Calculated properties

PbZrO3 (P4mm) | PBE | highest Γ-point phonon frequency of the simulation cell 774.2 cm-1
MgSn3Zn2O6 (Pm), neutral O vacancy (next to 3 Sn and 1 Zn), 24-atom cell | r2SCAN0 (remark: doubtful) | M_tot per cell 0.500 μ_B | largest atomic spin magnetic moment 0.101 μ_B
(1 0 0)-oriented ordered Ge0.5Si0.5O2 surface (Cmmm), t_film = 12.3 Å | rSCAN (remark: doubtful: it includes the strain energy of another functional's geometry) | specific surface energy 1.36 J/m^2
(1 0 0)-oriented BPS4 surface (I-4), t_film = 7.9 Å | PBE0@PBE | E_vac − E_CBM 2.82 eV
(1 0 0)-oriented ordered AlP0.6As0.4 surface (Imm2), t_film = 4.0 Å | r2SCAN (remark: doubtful: it includes the strain energy of another functional's geometry) | specific surface energy 0.76 J/m^2
WMoGeSi3 (Amm2), (010) surface, 9.1 Å film | PBEsol | WF 4.39 eV
(0001)-oriented ilmenite LiNbO3 surface, t_film = 4.7 Å | PBE+D2 | E_vac − E_CBM 2.48 eV; vs experiment: LiNbO3 (R3c): electron affinity 1.5 eV
ordered Mg0.5Cd0.5Cl2, V_Cd^0 in a sheet, supercell size: 24 atoms, reference: pure elements | revPBE+D3 (remark: doubtful: it includes the strain energy of another functional's geometry) | formation energy E_f 5.00 eV
stishovite (SiO2), (1 0 0) face, t_film = 10.5 Å | LDA | theoretical VBM–CBM gap 4.63 eV; vs experiment: bulk SiO2 (P42/mnm): optical gap 8.75 eV (single crystal, 290 K, optical absorption threshold)
ordered In0.5Ga0.5Se0.5Te0.5 (R3m), sheet, 2 monolayers | HSE06@PBE | theoretical VBM–CBM gap 0.87 eV
ReFe3, (0001) film, ~10 Å thick ({0001} of the parent hexagonal lattice) | PBE (remark: doubtful) | WF 5.11 eV
K2WBr6 (Fm-3m) | r2SCAN | volumetric mass density 4.412 g/cm3 | mean NN distance 2.779 Å | length of lattice vector a 10.37 Å | mean nearest-neighbour distance of Br 2.525 Å